Computed values

We ran r²SCAN+D4 on Cd4HgTe5 [I-4] and found that its electron effective mass is 0.07 m₀.
We ran MS2 on the neutral hydrogen interstitial in orthorhombic BN [Fmm2, No. 42] (biaxial ε∥ = +0.75% on (010), 24 atoms/cell) (remark: doubtful: the moment doesn't fit the electron count, so bands are partly filled on this k-mesh) and found that its calculated largest gap near EF is 3.452 eV and its calculated energy of the lowest unoccupied state relative to the highest occupied state is 0.000 eV. Experimentally, undoped BN (hexagonal, P63/mmc) has a band gap of 6.4 eV (approximate).
When a silver dopant on a gold site (site 2 of 2) in orthorhombic Au3Cu3Sn2 [Amm2, No. 38] (16.7% Ag-doped) is calculated with DFT-r2SCAN, the DOS near EF (about ±0.4 eV) is 0.273 states/eV per atom.
When monoclinic Al6P2SbAs3 [Cm, No. 8] is calculated with DFT-r2SCAN, the ΔH_mix relative to Al3PAs2 (Cm) and Al3PSb2 (Cm) is 16.33 meV per atom.
When orthorhombic ordered NiSi0.5Ge0.5(0 1 0) [Pmc21, No. 26] (11.3-Å-thick slab) is calculated with DFT-PBE (remark: doubtful: it includes the strain energy of another functional's geometry), the surface energy per unit area is 1.93 J m⁻².
We ran DFT-r2SCAN on orthorhombic ZrO2(1 0 0) [Pca21, No. 29] (10.6-Å-thick slab) (remark: doubtful: it includes the strain energy of another functional's geometry) and found that its surface energy per unit area is 1.49 J m⁻². In the lab, ZrO2 (amorphous) shows a mean surface energy of 0.7 J/m² (surface enthalpy, derived from experimental data).
We ran DFT-PBEsol on a neutral molybdenum vacancy (next to 6 Se) in a sheet of ordered MoSe1.75S0.25 (36-atom supercell) and found that its out-of-plane distance between the outermost atoms is 3.374 angstrom, its average outward movement of the atoms coordinating the defect site is -0.098 angstrom and its largest displacement magnitude among host-lattice atoms is 0.119 angstrom.
When Fe substituting for Zn (site 2 of 5) in MgCd2Zn5O8 [P3m1] (1 in 15) is calculated with DFT-PBEsol, the unit-cell parameter a is 3.301 angstrom, the c is 21.61 angstrom, the average distance from the dopant site to its 4 nearest neighbors is 1.913 angstrom and the change in cell volume per atom is -0.173 %.
When monoclinic ordered NaCl0.6Br0.4 [C2/m, No. 12] is calculated with DFT-PBEsol, the minimum atomic pair distance r_min is 2.768 angstrom.
When monoclinic Ge3Sb2SeS2Te3 [Cm, No. 8] is calculated with PET-MAD-S 1.6 (machine-learned potential), the volume is 28.9 A^3/atom.
When Sc8AlGaN10 [P-1] is calculated with SevenNet-0 (machine-learned potential), the volume is 11.0 A^3/atom.
We ran DFT-PBEsol on trigonal SnO2(0001) [P3121, No. 152] (10.4-Å-thick slab) and found that its ionization energy is 7.34 eV. Experiment gives SnO2 (rutile, P42/mnm) an ionisation energy of 8.5 eV.